First-principles data

DFT-PBEsol predicts that the scandium chloride Sc$_7$Cl$_{10}$ [C2/m] ((001) biaxial strain, ε = -1.5%) has a calculated band gap of 0.00 eV.

PBE+D3(BJ) gives Ti2Sn2S7Se [P3m1] (+2.4% uniaxial strain along [1-100]) a volume of 21.2 Å^3/atom.

MACE-MPA-0 (machine-learned potential) predicts that the chromium hydride CrH$_2$ [Fm$\bar{3}$m] (at the lattice parameters of VH$_2$) has a Voigt–Reuss–Hill shear modulus of 63.10 GPa, a Young's modulus (Voigt–Reuss–Hill average) of 137.1 GPa, a stiffness matrix element C11 of 158.2 GPa, a stiffness matrix element C12 of 3.86 GPa, a stiffness matrix element C44 of 55.14 GPa and a Poisson's ratio (Hill) of 0.087.

GW (G₀W₀@PBE) gives antifluorite Li$_2$O ((111) biaxial strain, ε = +1.6%) a calculated band gap of 7.17 eV. As measured, unstrained Li2O (Fm-3m) has an optical gap of 6.6 eV (optical absorption).

rigid-ion Morse (force field) predicts that ordered Mg$_{0.25}$Zn$_{0.75}$O [Pmm2] (uniaxial strain ∥ [100]: -1.6%) has a volume of 11.7 Å^3/atom.

DFT-PBE gives the hafnium zirconium nitride Hf$_5$ZrN$_6$ [P2/m] a formation energy per atom of -1.83 eV per atom.

DFT (r2SCAN) predicts that the lead niobium zirconium oxide Pb$_2$NbZrO$_6$ [P4/mmm] ((001) biaxial strain, ε = -1%) has a volume of 13.7 Å^3/atom.

EAM (force field) predicts that TaMoCo$_6$ intermetallic [P$\bar{6}$m2] (at 2.5 gigapascals) has a volume of 12.0 Å^3/atom.

DFT-PBEsol predicts that the indium gallium phosphide InGa$_2$P$_3$ [R3] has a calculated direct band gap of 0.909 eV.

PBE+D3 gives antiperovskite Ca3PbO [Pm-3m] (remark: without LO-TO splitting) a top zone-centre optical mode of 300 cm-1.

DFT-PBE gives defect chalcopyrite HgGa$_2$S$_4$ a calculated direct band gap of 1.570 eV. Experimentally, it has a smallest direct gap of 2.84 eV (thiogallate, 300 K, optical).

DFT-PBEsol predicts that Fe$_2$PtCo intermetallic [Pmmm] has a formation energy per atom of -0.07 eV per atom.

MACE-MPA-0 (machine-learned potential) gives L10 FePt (remark: without LO-TO splitting) a top zone-centre optical mode of 198 cm-1.

MACE-MPA-0+D3(BJ) (machine-learned potential) predicts that Cs$_2$Sn$_2$Br$_3$I$_3$ [Pmmm] ((001) biaxial strain, ε = +1.5%) has a volume of 44.4 Å^3/atom.

DFT-PBE predicts that B4 ZnO (uniaxial strain ∥ [0001]: +1%) has a ΔE vs. the undeformed cell of 0.501 meV atom⁻¹ and a stress along the uniaxial loading direction (positive for tension) of 1.439 GPa.

DFT (LDA) predicts that a nanosheet of molybdenum sulfide MoS$_3$ has an electron band mass of 1.05 m_e.

PW91 gives the strontium manganese iron oxide Sr$_2$MnFeO$_6$ [P4/mmm] ((100) biaxial strain, ε = +0.8%) a D(E) averaged from about 0.2 eV below to about 0.2 eV above E$_F$ of 0.213 states/eV per atom, a degree of spin polarisation around E$_F$ of 44.22 %, a highest spin magnetic moment among all atomic sites of 3.089 Bohr magnetons, a ΔE vs. the undeformed cell of 1.462 meV atom⁻¹ and an average of the two in-plane principal stresses (tension taken as positive) of 2.545 GPa.

PET-MAD-S 1.6 (machine-learned potential) gives In4PN3 [P-43m] a volume of 17.8 Å^3/atom.

DFT-PBEsol gives CuCd$_2$Al intermetallic [Pm] a D(E) averaged from about 0.2 eV below to about 0.2 eV above E$_F$ of 0.228 states/eV per atom.

r2SCAN+rVV10 gives In2ClI [Amm2] a lowest q = 0 optical phonon frequency ν$_{opt}$ (minus sign if imaginary) of -33.08 cm-1.

PET-OMat-S (machine-learned potential) gives GeSi$_4$C$_4$Sn [Imm2] ((001) biaxial strain, ε = +3%) a volume of 13.8 Å^3/atom.

PBE+D3(BJ) gives Sr$_3$Fe$_2$O$_5$Cl$_2$ [I4/mmm] (at the lattice parameters of Sr$_3$Fe$_2$O$_5$Br$_2$) an average distance from each atom to its closest neighbor of 2.301 Å and a ⟨d$_{NN}$⟩ (Cl site, 18-fold coordination) of 3.587 Å.

DFT-PBEsol predicts that MgBi2TiO6 [R-3] (+1.5% biaxial strain in the (0001) plane) has a calculated band gap of 2.50 eV.

hybrid DFT (HSE06) gives CeC3O6H3 [R3m] a highest spin magnetic moment among all atomic sites of 0.977 Bohr magnetons.

DFT-PBEsol predicts that coloradoite (HgTe) has a D$_{calc}$ of 7.874 g/cm3, an average distance from each atom to its closest neighbor of 2.822 Å, a length of lattice vector a of 6.517 Å and a ⟨d$_{NN}$⟩ (Hg site, 4-fold coordination) of 2.822 Å. Measurements on it find a density of 8.17 g/cm³ and a = 6.46 Å.

DFT-PBEsol gives Rb$_2$TeCl$_3$Br$_3$ [R3m] (uniaxial strain ∥ [11$\bar{2}$0]: +4.5%, transverse dimensions constant) (remark: doubtful) a hole eff. mass (directional harmonic avg.) of 1.845 m_e.

DFT-PBE predicts that PtCoGeSi [Pm] has a formation energy per atom of -0.45 eV per atom.

DFT (LDA) predicts that TaMnRuAl intermetallic [F$\bar{4}$3m] has a formation energy per atom of -0.44 eV per atom.

CHGNet 0.3.0 (machine-learned potential) predicts that face-centered cubic Al has a Voigt–Reuss–Hill shear modulus of 9.39 GPa, a Young's modulus (Voigt–Reuss–Hill average) of 26.55 GPa, a stiffness matrix element C11 of 60.55 GPa, a stiffness matrix element C12 of 46.57 GPa, a stiffness matrix element C44 of 11.44 GPa and a Poisson's ratio (Hill) of 0.414. Experimentally, it has a shear modulus of 26 GPa (fcc), a Young's modulus of 71 GPa (face-centered cubic), a C11 of 106.8 GPa (single crystal, 298 K, adiabatic), a C12 of 60.4 GPa (at room temperature, on a single crystal), a C44 of 28 GPa (single crystal, 300 K) and a Poisson's ratio of 0.33 (fcc).

DFT-PBEsol predicts that Na$_2$Li$_2$TeSe [R3m] (remark: doubtful) has a hole eff. mass (directional harmonic avg.) of 0.594 m_e.

r2SCAN+D4 gives w-AlN a calculated direct band gap of 4.951 eV. As measured, AlN (P63mc) has a band gap of 6.2 eV (wurtzite, 298 K).

DFT-PBEsol gives Si$_5$C$_3$Ge$_2$ [I$\bar{4}$m2] (uniaxial strain ∥ [001]: +1.2%) a length of lattice vector a of 3.294 Å, a c of 25.46 Å, a D$_{calc}$ of 3.868 g/cm3, an average distance from each atom to its closest neighbor of 2.014 Å, a shortest C nearest-neighbour distance of 1.927 Å and a d$_{max}$ from C to its first coordination shell of 1.948 Å.